Simulation summary

When Ni5Cu2Au2 in Immm is calculated with EAM (force field), the mean atomic volume is 12.4 Å^3/atom.

We ran DFT-PBEsol on HfTiGe in P4/nmm (+3% biaxial strain in the (110) plane) and found that its mean atomic volume is 18.0 Å^3/atom.

We ran r2SCAN+D3(BJ) on S in C2/c (at 6 GPa) and found that its mean atomic volume is 20.0 Å^3/atom. In the lab, S (Fddd) at ambient pressure shows a volume of 25.76 Å³/atom (298 K, diffraction).

We ran DFT-PBEsol on Cd2STe in R3m (R3m order with 50% unlike pairs) and found that its mean atomic volume is 29.3 Å^3/atom.

We ran PET-OMat-S (machine-learned potential) on CoPtGe8 in C222 and found that its mean atomic volume is 17.5 Å^3/atom.

When TiCrP in P-62m (+1.6% biaxial strain in the (0001) plane) is calculated with DFT-HSE06, the mean atomic volume is 12.7 Å^3/atom. Experimentally, unstrained TiCrP (P-62m) has a volume of 12.96 Å³/atom (diffraction).

When C4H6O4 in P2_1/c is calculated with rVV10, the mean atomic volume is 9.1 Å^3/atom. Experiment gives C4H6O4 (P21/c) a volume of 8.63 Å³/atom (140 K, diffraction).

We ran SevenNet-l3i5 (machine-learned potential) on Rb2NbBr2I4 in I4/mmm and found that its mean atomic volume is 41.1 Å^3/atom.